Compound  Symmetry  System  Functional  Remark  Result  measured
KAl2F7  Cmmm  -  SevenNet-0+D3(BJ) (machine-learned potential)  doubtful: the cell is unstable against strain in DFT  shear modulus (Hill average) 38.10 GPa; Young's modulus (Hill average) 101.8 GPa; Poisson's ratio (Hill average) 0.336; longitudinal speed of sound in a polycrystal 6.778 km/s; transverse speed of sound in a polycrystal 3.368 km/s; elastic Debye temperature 503.3 K  -
BaLa2Se3  P-3m1  -  HSE06  -  lowest optical phonon at the zone centre (negative if imaginary) 71.18 cm⁻¹  -
La2Pt4ZnAg3  C222  ε_biax = +1% in the (100) plane  HSE06  -  density of states within about 0.2 eV of the Fermi level 0.274 states/eV per atom; energy relative to the unstrained cell 2.245 meV/atom; mean in-plane stress, positive in tension 1.674 GPa  -
CaLaCu2As2  P-3m1  -  PET-OMat-S (machine-learned potential)  without LO-TO splitting  highest zone-center phonon frequency 225 cm-1  -
HfSiC2  P3m1  -  BLYP  -  calculated smallest direct gap 1.437 eV  -
B2 RhAl  Pm-3m  -  r2SCAN-L  -  density of states within about 0.2 eV of the Fermi level 0.302 states/eV per atom; mean Fermi velocity 5.323 10⁵ m/s  -
Cs2KCoH6  Fm-3m  -  HSE06  -  lowest optical phonon at the zone centre (negative if imaginary) 69.98 cm⁻¹  -
ScSb2Se4Br  C2/m  -  SevenNet-l3i5 (machine-learned potential)  -  shear modulus (Hill average) 10.57 GPa; Young's modulus (Hill average) 27.18 GPa; highest zone-centre vibration of the computed cell 226.6 cm⁻¹; Poisson's ratio (Hill average) 0.285; longitudinal speed of sound in a polycrystal 2.652 km/s; transverse speed of sound in a polycrystal 1.454 km/s  -
Mg2CuGaSe4  I-42m  -  PBEsol  -  bulk modulus 57 GPa  -
ZrSe  P4/nmm  -  vdW-DF3-opt1  -  volume 19.8 Å³/atom  -
LiTiRhPb  F-43m  -  TASK  -  hole mass (harmonic mean over directions) 0.718 m_e  -
Fe6GaGe  P4/mmm  -  PBEsol  -  transverse speed of sound in a polycrystal 3.157 km/s; elastic Debye temperature 464.9 K  -
Ba2Sb  Fm-3m  -  PET-OMat-S (machine-learned potential)  -  longitudinal speed of sound in a polycrystal 2.838 km/s; transverse speed of sound in a polycrystal 1.550 km/s; elastic Debye temperature 142.2 K  -
Pb3Si5Ge8  R3m  on the lattice of Sn3Si5Ge8  LDA  -  density of states within about 0.4 eV of the Fermi level 0.142 states/eV per atom  -
SnHgSeTe  Pmc2_1  -  r2SCAN+rVV10  -  formation energy -0.21 eV/atom  -
AgZnAsO4  I-4  +1.5% biaxial strain in the (001) plane  PBEsol  -  energy relative to the unstrained cell 1.265 meV/atom; mean in-plane stress, positive in tension 0.906 GPa  -
RbKNaTaSe4  I-4  -  r2SCAN+D3(BJ)-ATM  -  volume 33.6 Å³/atom  -
Cs2RbMg3H9  R-3m  -3% axial strain along [11-20] at fixed cross-section  PBEsol  -  energy relative to the unstrained cell 2.421 meV/atom; uniaxial stress, positive in tension -1.710 GPa  -
La3Zn2Ge  Cmmm  -  PET-OMat-S (machine-learned potential)  -  shear modulus (Hill average) 21.80 GPa; Young's modulus (Hill average) 57.05 GPa; Poisson's ratio (Hill average) 0.308; longitudinal speed of sound in a polycrystal 3.495 km/s; transverse speed of sound in a polycrystal 1.839 km/s; elastic Debye temperature 205.1 K  -
ScNb2Si  P4/mmm  -  HISS  without LO-TO splitting  highest zone-center phonon frequency 349 cm-1  -
SrMgPtGe2  I-4m2  +2.25% biaxial strain parallel to (001), zero out-of-plane strain  PBEsol  -  lowest optical phonon at the zone centre (negative if imaginary) 62.85 cm⁻¹  -
SiS2  P42/nmc  -  HISS+SOC  -  calculated band gap 3.09 eV  -
IrZnCuGa  F-43m  -  HSE06  -  formation energy -0.17 eV/atom  -
TiMnIrNi  Pmmm  -  PBEsol  not the ground state; doubtful: it relaxed to a cell whose proportions differ from the given one's by over 8%  bulk modulus 175 GPa  -
PbNb2O6  C2/m  +1.5% biaxial strain in the (001) plane  MACE-MPA-0 (machine-learned potential)  -  energy relative to the unstrained cell 3.646 meV/atom; mean in-plane stress, positive in tension 2.523 GPa  -
MgZrIrAl  F-43m  -  TM  -  volume 16.4 Å³/atom  -
Sc2S2Te  Immm  -  LAK  -  hole mass (harmonic mean over directions) 0.306 m_e  -
KSrTlCl6  P312  -  r2SCAN  -  lowest optical phonon at the zone centre (negative if imaginary) 13.90 cm⁻¹; mean electronic relative permittivity 2.688; long-wavelength refractive index (mean over directions) 1.639  -
rock salt BaO  -  -  MACE-MPA-0 (machine-learned potential)  -  volume 21.8 Å³/atom  -
NaH  R3m  -  PBEsol  without LO-TO splitting  highest zone-center phonon frequency 917 cm-1  NaH (Fm-3m): highest zone-centre phonon = 500.3 cm⁻¹ (powder, zone-centre TO phonon)
ordered Zn0.5Cd0.5AlBr4  P1  -  SevenNet-l3i5+D3(BJ) (machine-learned potential)  -  lowest optical phonon at the zone centre (negative if imaginary) 28.36 cm⁻¹  -
ordered Ba0.5Sr0.5PtGa  P-3m1  -  r2SCAN  -  volume 25.5 Å³/atom  -